monoclinic Sc3AlN4 (C2/m, monoclinic), applied [100]–[010] shear of +6.75% by MACE-MPA-0 (machine-learned potential) -> softest optical mode frequency at q = 0 (negative if unstable) 137.7 cm⁻¹
HfZrSi2O8 (C222) by PBEsol -> heat of formation -3.01 eV/atom
hexagonal ZnTe (P6422, hexagonal) by PBEsol -> softest optical mode frequency at q = 0 (negative if unstable) 52.82 cm⁻¹
hexagonal Mn3Sn (P63/mmc, hexagonal), (0001)-layered antiferromagnetic order by revTPSS -> atomic volume 13.4 Å^3/atom
rhombohedral CoAg (R-3m, rhombohedral) by PET-OMat-S (machine-learned potential) -> heat of formation 0.43 eV/atom
tetragonal Ba2HfZrP4 (P4mm, tetragonal), under biaxial strain of +2% in the (001) plane by PET-OMAD-S (machine-learned potential) -> atomic volume 28.3 Å^3/atom
RuRhTi2 (P4/mmm) by PBE -> atomic volume 14.8 Å^3/atom
tetragonal TiNbN2 (P4/mmm, tetragonal) by PBEsol -> atomic volume 9.9 Å^3/atom
hexagonal Y2MnNiO6 (P-6m2, hexagonal) by PBE -> largest atomic spin magnetic moment 2.971 μB; vs experiment: Y2MnNiO6 (P21/c): ordered moment = 3.12 μB (for Mn, 10 K, neutron powder diffraction)
monoclinic Fe3Pt6Ni2Ag (C2/m, monoclinic), under biaxial strain of -1.2% in the (010) plane by PBE -> maximum first-shell bond length around nickel 2.799 angstrom, out-of-plane strain ε⊥ for the (010) orientation 1.058 %
Hf2ZrTiO8 (C222), -0.8% uniaxial strain along [001] by r2SCAN -> length of lattice vector a 5.590 angstrom, b lattice parameter 10.36 angstrom, unit-cell parameter c 5.531 angstrom, mass density 6.469 g/cm^3, average nearest-neighbor distance 2.003 angstrom, smallest first-neighbour distance of titanium 1.955 angstrom
Li2Ca2SbAs (Pmm2), +1.2% uniaxial strain along [100] by PET-MAD-S 1.6 (machine-learned potential) -> atomic volume 23.7 Å^3/atom
trigonal CdZnS2 (P3m1, trigonal), +2.4% equibiaxial strain in (10-10), other strain components zero by PBE -> direction-averaged hole mass mh (harmonic mean) 0.457 m₀, strain energy Es 10.00 meV per atom, average in-plane stress (tensile positive) 3.030 GPa
cubic Pd3Fe (Pm-3m, cubic), using the Ni3Fe cell parameters by PBEsol (remark: without LO-TO splitting) -> highest-frequency Γ mode without LO–TO splitting 400 cm⁻¹
FeSn2 (Fmmm) by MACE-MPA-0 (machine-learned potential) -> atomic volume 19.0 Å^3/atom; vs experiment: FeSn2 (I4/mcm): volume = 18.92 Å³/atom (295 K, diffraction)
hexagonal BN, under biaxial strain of +1.5% in the (0001) plane by GW (G0W0 from PBE) -> calculated smallest valence-to-conduction band gap at the same k-point 4.744 eV; vs experiment: BN (hexagonal (h-BN), P63/mmc): smallest direct gap = 6.4 eV (film, 300 K, photocurrent spectroscopy)
rhombohedral MnZnTe2 (R3m, rhombohedral) by r2SCAN (remark: not the ground state) -> net spin moment 1.25 μ_B/atom
InGa2Al3N6 (Cm), +1.5% uniaxial strain along [100] by PBEsol -> atomic volume 11.6 Å^3/atom
orthorhombic TiTaAl4 (Amm2, orthorhombic), under biaxial strain of -1% in the (010) plane by PBE -> atomic volume 15.9 Å^3/atom
rhombohedral TaSTe (R3m, rhombohedral), using the MoSTe cell parameters by PBE+D3(BJ) (remark: without LO-TO splitting) -> highest-frequency Γ mode without LO–TO splitting 358 cm⁻¹
rhombohedral ZnGeSe2 (R-3m, rhombohedral) by LDA -> Debye temperature from elastic wave velocities 292.7 K
YAlN2 (R-3m) by PBEsol -> softest optical mode frequency at q = 0 (negative if unstable) 179.9 cm⁻¹
Sn4S3Te (R-3m) by r2SCAN -> atomic volume 26.3 Å^3/atom
cubic GaPt7 (Fm-3m, cubic), using the LiPt7 cell parameters by AM05 -> DOS near EF (about ±0.2 eV) 1.079 states/eV per atom